{"compound": "Fe3Sr2O5", "space_group": "P2/m, #10", "method": "PBE+U", "maximum local spin moment [μB]": 3.690}
{"compound": "Co", "space_group": "Fm-3m", "method": "DFT-PBE", "cell volume per atom [Å³/atom]": 11, "expt.": "volume = 11.17 Å³/atom (diffraction)"}
{"compound": "ordered CdS0.5Se0.5", "space_group": "P3m1, #156", "system": "+1.5% biaxial strain in the (0001) plane", "method": "HSE06@PBE", "theoretical bandgap [eV]": 1.6}
{"compound": "Sn4Ge9C3", "space_group": "P3m1, #156", "method": "DFT-PBE", "remark": "doubtful: it includes the strain energy of another functional's geometry", "formation energy [eV atom⁻¹]": 0.5}
{"compound": "ordered Ta1.5Nb1.5CN2", "space_group": "Cm, #8", "system": "+2% biaxial strain in the (001) plane", "method": "rev-vdW-DF2", "average DOS within approximately ±0.4 eV of the Fermi level [states/eV per atom]": 0.341}
{"compound": "K4Na4SiGe3As8", "space_group": "C2", "system": "-1.2% biaxial strain in the (001) plane", "method": "PET-OMat-S (machine-learned potential)", "cell volume per atom [Å³/atom]": 29}
{"compound": "HfZr3TiN5", "space_group": "Cm", "system": "+1.2% uniaxial strain along [001]", "method": "DFT-PBE", "average DOS within approximately ±0.2 eV of the Fermi level [states/eV per atom]": 0.361}
{"compound": "W2Co3Ag", "space_group": "R-3m", "method": "optB88-vdW", "remark": "doubtful: it includes the strain energy of another functional's geometry", "formation energy [eV atom⁻¹]": 0.5}
{"compound": "SnZnO2", "space_group": "P4mm", "method": "rev-vdW-DF2", "electron effective mass m* [m_e]": 0.34}
{"compound": "L21 InAu2Lu", "method": "RPBE", "average DOS within approximately ±0.2 eV of the Fermi level [states/eV per atom]": 0.424, "Fermi-surface average of v_F [10⁵ m/s]": 9.013}
{"compound": "14H-silicon carbide", "space_group": "P3m1, #156", "system": "at 5 GPa", "method": "GFN1-xTB (tight binding)", "cell volume per atom [Å³/atom]": 11, "expt.": "SiC (P3m1) at ambient pressure: volume = 10.35 Å³/atom (diffraction)"}
{"compound": "CeO2 (ceria)", "space_group": "P42/mnm, #136", "method": "DFT-PBE", "formation energy [eV atom⁻¹]": -3.3, "expt.": "CeO2 (Fm-3m): formation enthalpy = -1089 kJ/mol (298 K)"}
{"compound": "ordered Sn0.5Si0.5O2", "space_group": "P21, #4", "system": "-1.5% biaxial strain in the (010) plane", "method": "DFT-PBEsol", "cell volume per atom [Å³/atom]": 14}
{"compound": "Cr3NbN4", "space_group": "P4/mmm", "method": "MACE-MPA-0 (machine-learned potential)", "formation energy [eV atom⁻¹]": -0.5}
{"compound": "Y3CdAlS7", "space_group": "P63", "system": "-0.75% biaxial strain in the (0001) plane", "method": "DFT-PBEsol", "lattice strain perpendicular to the (0001) planes [%]": 0.729}
{"compound": "Y2GeSiO7", "space_group": "Cm", "system": "+3% uniaxial strain along [001], other dimensions held", "method": "DFT-PBE", "energy difference ΔE with respect to the unstrained lattice [meV per atom]": 6.464, "uniaxial tensile stress (negative in compression) [GPa]": 5.153}
{"compound": "K2GeO3 (potassium metagermanate)", "space_group": "C2/c, #15", "method": "DFT-PBE", "formation energy [eV atom⁻¹]": -1.6}
{"compound": "WS2 (tungsten disulfide)", "system": "free-standing 2D crystal, +1% biaxial strain in its plane", "method": "DFT-PBE", "theoretical bandgap [eV]": 1.8}
{"compound": "Sn (tin)", "space_group": "Ia-3, #206", "system": "-1% uniaxial strain along [001]", "method": "GFN1-xTB (tight binding)", "cell volume per atom [Å³/atom]": 30, "expt.": "unstrained Sn (I41/amd): volume = 27.05 Å³/atom (diffraction)"}
{"compound": "MnZnTe2", "space_group": "P-3m1, #164", "method": "DFT-PBEsol", "remark": "not the ground state", "theoretical bandgap [eV]": 0.0, "expt.": "MnZnTe2 (alloy, F-43m): optical gap = 2.0 eV (UV-vis-NIR absorption edge)"}
{"compound": "GeSn5", "space_group": "I-4m2, #119", "system": "at 1 GPa", "method": "DFT-PBEsol", "cell volume per atom [Å³/atom]": 32}
{"compound": "BP (boron phosphide)", "space_group": "P63/mmc, #194", "method": "rev-vdW-DF2", "a [Å]": 3.210, "cell parameter along the c axis [Å]": 7.097, "volumetric mass density [g cm⁻³]": 2.191, "mean nearest-neighbour distance [Å]": 1.853, "expt.": "BP (cubic, F-43m): density = 2.97 g/cm³ (theoretical density)"}
{"compound": "ordered SnHf0.5Ti0.5O3", "space_group": "Fm-3m, #225", "system": "on the lattice of Pb2HfTiO6", "method": "DFT-r2SCAN", "electron effective mass m* [m_e]": 0.26}
{"compound": "NiNaKF4", "space_group": "I4mm, #107", "method": "PET-OMat-S+D3(BJ) (machine-learned potential)", "cell volume per atom [Å³/atom]": 14}